Computed values

HSE06 run on WTeSe, two-dimensional (2D) nanosheet, same cell size and shape as WTeS finished: calculated band gap = 1.8 eV
rSCAN run on Cd2ZrTiO6 [P4/mmm] finished: calculated band gap = 0.0 eV
WC run on cubic perovskite lead(II) titanate, optimization started from an orthorhombic Pmmm cell finished: calculated band gap = 1.6 eV
WC run on molybdenum mononitride [P6_3/mmc], sheared by +4.5% between the [11-20] and [1-100] axes finished: calculated band gap = 0.0 eV; vs experimental value: unstrained MoN (P63mc): band gap = 0 eV (a metal, no gap)
PBE0@PBE run on tin(II) oxide [Pmn2_1], uniaxially strained by +1% along [001], zero transverse strain finished: calculated band gap = 2.7 eV; vs experimental value: unstrained SnO (P4/nmm): band gap = 0.7 eV
HSE06 run on MgZn3Se2Te2 [P3m1], (0001) in-plane biaxial strain of +2.4% finished: calculated band gap = 1.7 eV
PW91 run on barium difluoride [Fm-3m], same cell size and shape as SrF2 finished: calculated band gap = 7.5 eV; vs experimental value: unstrained BaF2 (fluorite, Fm-3m): band gap = 10.59 eV (low temperature)
PBE run on manganese(IV) oxide [P4_2nm], ε_[110] = +1%, uniaxial finished: calculated band gap = 0.5 eV; vs experimental value: unstrained MnO2 (P42/mnm): band gap = 0.26 eV (powder)
PBEsol run on L12 hafnium trialuminide finished: calculated band gap = 0.0 eV; vs experimental value: HfAl3 (I4/mmm): band gap = 0 eV (metallic, no gap)
r2SCAN+rVV10 run on Ag2PbBiI [P3m1] finished: calculated band gap = 0.4 eV
r2SCAN run on Sr3ZrHf2O9 [P4/mmm], -1.5% biaxial strain in the (001) plane finished: calculated band gap = 4.2 eV
HSE06 run on NaYAsBr [R3m], (0001) in-plane biaxial strain of +2% finished: calculated band gap = 2.9 eV
PBE run on TaTi2NbSi8 [Amm2] finished: calculated band gap = 0.0 eV
HSE06 run on Pb3CdTe4 [P4/mmm] (remark: doubtful: the gap is so narrow that the bands may be crossed or inverted) finished: calculated band gap = 0.1 eV
HSE06@PBE run on Ga5AlAs6 [Pmm2] finished: calculated band gap = 1.4 eV
RPBE run on LaRh3 [R-3m], at 12 GPa finished: calculated band gap = 0.0 eV; vs experimental value: LaRh3 (CeNi3 type, P63/mmc) at ambient pressure: band gap = 0 eV (a metal, no gap)
HSE06 run on PbFCl [P6_3/mmc], ε_[0001] = +1%, uniaxial finished: calculated band gap = 4.6 eV; vs experimental value: unstrained PbFCl (P4/nmm): optical gap = 4.59 eV (single crystal, transmission edge)
r2SCANh run on Sc2InN3 [P-3m1], at 4.5 GPa finished: calculated band gap = 2.1 eV
PBE+rVV10L run on NaNbSeS [P-6m2], -0.75% uniaxial strain along [0001] finished: calculated band gap = 0.6 eV
RPBE run on chlorargyrite (silver monochloride), (110) in-plane biaxial strain of -3% finished: calculated band gap = 1.0 eV; vs experimental value: unstrained AgCl (Fm-3m): band gap = 3.2 eV (298 K)
WC run on ZrN [P63/mmc], -1.6% biaxial strain in the (0001) plane finished: calculated band gap = 0.0 eV; vs experimental value: unstrained ZrN (phase not stated): band gap = 0 eV (metallic, no gap)
PBEsol run on LuYAl2O6 [R32] finished: calculated band gap = 5.2 eV
GW (G0W0 from PBE) run on beta-trimagnesium diarsenide [P-3m1], (10-10) in-plane biaxial strain of +1% (remark: doubtful: the k-points may have missed a band edge, or a crossing of bands) finished: calculated band gap = 1.3 eV; vs experimental value: unstrained Mg3As2 (cubic, Ia-3): band gap = 2.6 eV
PBE run on RuNi3Si4 [Pm], (001) in-plane biaxial strain of +1% finished: calculated band gap = 0.0 eV
PBEsol run on K2InGaCl6 [Fm-3m], same cell size and shape as K2AuGaCl6 (remark: doubtful) finished: calculated band gap = 0.0 eV
SCAN run on TaWSi2C4 [P3m1], -2.4% biaxial strain in the (0001) plane finished: calculated band gap = 0.0 eV
GW (G0W0 from PBE) run on Y3GaN4 [P3m1], external pressure of 4 GPa finished: calculated band gap = 1.6 eV
optB88-vdW run on ordered PbSi0.5Ge1.5 [P3m1] finished: calculated band gap = 0.0 eV
rev-vdW-DF2 run on ordered Hf0.5Ti0.5O2 [P2_1/m], ε_[010] = +3.6%, uniaxial finished: calculated band gap = 2.9 eV; vs experimental value: Hf0.5Ti0.5O2 (orthorhombic, Pbcn): optical gap = 3.42 eV (film, annealed, indirect allowed transition, XPS Hf:Ti 0.38:0.62, optical absorption)
BLYP run on Zr2GeSiS2 [P-4m2], (001) in-plane biaxial strain of +1.6% finished: calculated band gap = 0.0 eV
r2SCAN+rVV10 run on ScInAlN3 [Imm2] finished: calculated band gap = 2.4 eV
LDA run on In2BSbAs2 [Imm2], (001) in-plane biaxial strain of -0.75% finished: calculated band gap = 0.2 eV